Simulation summary

At the r2SCAN meta-GGA level, hexagonal Ga2NiTi3 (P-6m2, hexagonal) shows a largest local moment of 0.90 μB, a magnetic polarization J of 0.42 T, a magnitude of the spin polarisation of the Fermi-level density of states of 32 % and a FM stabilisation energy against the most favourable competing order of 40 meV per magnetic atom. According to r2SCAN meta-GGA, GdYF6 (P-1) (remark: the magnetic order is undecided) has a largest local moment of 6.88 μB, a magnetic polarization J of 0.74 T and a FM stabilisation energy against the most favourable competing order of 0.0 meV per magnetic atom. According to DFT (PBE), hexagonal GdEuRbF6 (P-6, hexagonal) has a largest local moment of 6.70 μB, a magnetic polarization J of 0.00 T and a magnitude of the spin polarisation of the Fermi-level density of states of 0.0 %. According to r2SCAN meta-GGA, orthorhombic Mn2BaLi2As3 (Cmc21, orthorhombic) has a largest local moment of 4.11 μB, a magnetic polarization J of 0.60 T, a magnitude of the spin polarisation of the Fermi-level density of states of 100 % and a FM stabilisation energy against the most favourable competing order of 10 meV per magnetic atom. At the r2SCAN+U level, monoclinic Fe2CuNa3O6 (C2/m, monoclinic) shows a largest local moment of 4.00 μB and a FM stabilisation energy against the most favourable competing order of -6 meV per magnetic atom. According to r2SCAN meta-GGA, Gd4Mg3Co2 (P2/m) has a largest local moment of 7.27 μB, a magnetic polarization J of 1.52 T and a magnitude of the spin polarisation of the Fermi-level density of states of 0.0 %. According to r2SCAN+rVV10, orthorhombic thallium manganese chloride (Pnma, orthorhombic) has a largest local moment of 4.37 μB, a magnetic polarization J of 0.00 T and a FM stabilisation energy against the most favourable competing order of -71 meV per magnetic atom. As measured, TlMnCl3 (phase not stated) has an ordered moment of 4.7 μB (for Mn, 77 K). At the r2SCAN meta-GGA level, monoclinic europium thiosilicate (P21/m, monoclinic) (remark: the magnetic order is undecided) shows a largest local moment of 6.86 μB, a magnetic polarization J of 0.96 T and a FM stabilisation energy against the most favourable competing order of 0.0 meV per magnetic atom. According to r2SCAN+U, monoclinic MoFe3Sr4O12 (Cm, monoclinic) has a largest local moment of 3.79 μB, a magnetic polarization J of 0.00 T and a FM stabilisation energy against the most favourable competing order of -162 meV per magnetic atom. According to r2SCANh, orthorhombic lithium cobalt phosphate (Pnma, orthorhombic) has a largest local moment of 2.62 μB, a magnetic polarization J of 0.00 T and a FM stabilisation energy against the most favourable competing order of -7 meV per magnetic atom. Measurements on it find an ordered moment of 3.54 μB (for Co, at a low temperature, by neutron diffraction, on a single crystal) and a saturation moment per atom of 0.5143 μB (olivine, orthorhombic, along b, pulsed-field magnetization). At the r2SCAN meta-GGA level, tetragonal Fe6MnAs (I4/mmm, tetragonal) shows a largest local moment of 2.99 μB, a magnetic polarization J of 2.21 T, a magnitude of the spin polarisation of the Fermi-level density of states of 4 % and a FM stabilisation energy against the most favourable competing order of 27.9 meV per magnetic atom. At the r2SCAN+U level, hexagonal CoKAsO4 (P63, hexagonal) shows a largest local moment of 2.50 μB, a magnetic polarization J of 0.00 T and a FM stabilisation energy against the most favourable competing order of -2 meV per magnetic atom. Measurements on CoKAsO4 (R-3) find a saturation moment per atom of 0.3143 μB (powder, in a saturating field, 2 K, SQUID magnetisation).